DFT results

Hf$_4$ZnN$_2$ (space group Cmcm) was studied in isotropic Eliashberg theory in r2SCAN, where its superconducting temperature by isotropic Eliashberg theory equals 0.0 K.
V$_5$Si$_3$N (space group P6$_3$/mcm) was studied in r²SCAN, where its root-mean-square Fermi velocity equals 2.35 10⁵ m/s, its plasma frequency along a equals 2.70 eV, its plasma frequency along b equals 2.70 eV and its plasma frequency along c equals 3.04 eV.
Within r2SCAN+U+rVV10, Sc$_2$Ti$_2$O$_7$ (space group C2/c) is found to have a density of 4.14 g/cm³ and an energy above competing phases of 35 meV/atom.
Within r²SCAN, TiMn (space group Pm-3m) (no spin) is found to have a bulk modulus of 193 GPa.
Within r2SCAN+DMFT at 600 K with a fixed double counting, paramagnetic, with an assumed rate for phonons, ScNiSi (space group Pnma) (remark: with mostly assumed scattering) is found to have a resistivity at 600 K by DMFT of 58 μΩ cm and a Seebeck coefficient at 600 K by DMFT of -0.7 μV/K.
D023 HfAl$_3$ was studied in r2SCAN, from the Fermi surface, where its mean plasma frequency equals 4.66 eV.
Within r²SCAN, the (010) surface of LaGe (space group Cmcm) is found to have a work function of 2.28 eV.
Within r²SCAN, the Zr$_2$Cd(103) surface (space group I4/mmm) is found to have a work function of 4.18 eV.
Li2Mn3(BO3)3 (space group P1) was studied in r2SCAN+U, where its formation energy equals -2.37 eV/atom.
ErFeAl (space group Amm2) was studied in r²SCAN (remark: 4f moments left out), where its magnetic moment equals 0.24 μB/atom. In the lab, ErFeAl (MgZn2 type, P63/mmc) shows a saturation moment per atom of 2.11 μB.
Li$_2$ZnSiTe$_4$ (space group I$\bar{4}$2m) (temperature: 300, mass of: Li, mass: 107.9) was studied in Boltzmann equation in r2SCAN, with Li's mass set to 107.9, where its mean lattice thermal conductivity at 300 K by the Boltzmann equation in r2SCAN, with one element's mass changed equals 2.62 W/(m K), its lattice thermal conductivity in its best direction at 300 K by the Boltzmann equation in r2SCAN, with one element's mass changed equals 3.13 W/(m K), its lattice thermal conductivity in its worst direction at 300 K by the Boltzmann equation in r2SCAN, with one element's mass changed equals 1.61 W/(m K), its ratio of the best direction's lattice thermal conductivity to the worst's at 300 K by the Boltzmann equation in r2SCAN, with one element's mass changed equals 1.94, its mean lattice thermal conductivity with one isotope of each element at 300 K by the Boltzmann equation in r2SCAN, with one element's mass changed equals 2.72 W/(m K) and its mean width of the phonons, as a share of their frequency, at 300 K by the Boltzmann equation in r2SCAN, with one element's mass changed equals 1.67 %.
Within HSE06, sylvite (KCl) is found to have a calculated least direct gap of 6.60 eV. Experimentally, KCl (Fm-3m) has a band gap of 8.7 eV.